{"compound": "Ti2Si3C5", "space_group": "P3m1", "system": "+1% uniaxial strain along [0001], other dimensions held", "method": "HSE06", "computed band gap [eV]": 1.9}
{"compound": "Al2Mg3N4", "space_group": "C2/c, No. 15", "method": "LDA", "computed band gap [eV]": 2.8}
{"compound": "ordered Sr0.5Ca0.5Hf0.5Zr0.5O3", "space_group": "F-43m, No. 216", "method": "rSCAN", "computed band gap [eV]": 4.1}
{"compound": "SnSi2O6", "space_group": "C222, No. 21", "method": "SCAN", "computed band gap [eV]": 3.9}
{"compound": "cubic ZnS", "method": "revPBE", "computed band gap [eV]": 2.1, "experiment": "band gap = 3.8 eV (sphalerite, p-type)"}
{"compound": "β-SiC", "system": "+2% [001] uniaxial strain", "method": "HSE06@PBE", "computed band gap [eV]": 2.1, "experiment": "unstrained SiC (cubic 3C zincblende, F-43m): band gap = 2.4 eV"}
{"compound": "Bi4TaGaCd2", "space_group": "Pmm2, No. 25", "method": "PBE0", "computed band gap [eV]": 0.0}
{"compound": "Ga3AlO6", "space_group": "Cm", "system": "+2% uniaxial strain along [010], other dimensions held", "method": "HSE06@PBE", "computed band gap [eV]": 4.4, "experiment": "Al0.5Ga1.5O3 (alloy, monoclinic beta, C2/m): band gap = 5.15 eV (film, XPS energy loss onset)"}
{"compound": "gamma-Si3N4", "system": "+1.8% [001]/[110] shear strain", "method": "GFN1-xTB (tight binding)", "computed band gap [eV]": 4.3, "experiment": "unstrained Si3N4 (c (cubic), Fd-3m): band gap = 4.8 eV"}
{"compound": "AlInMgO4", "space_group": "R3m, No. 160", "system": "+1.5% [0001] uniaxial strain", "method": "PBE", "computed band gap [eV]": 2.6}
{"compound": "RbHSO4", "space_group": "P21/c, No. 14", "method": "HSE06@PBE", "computed band gap [eV]": 7.5}
{"compound": "C15 Pt2Na", "method": "AM05", "computed band gap [eV]": 0.0}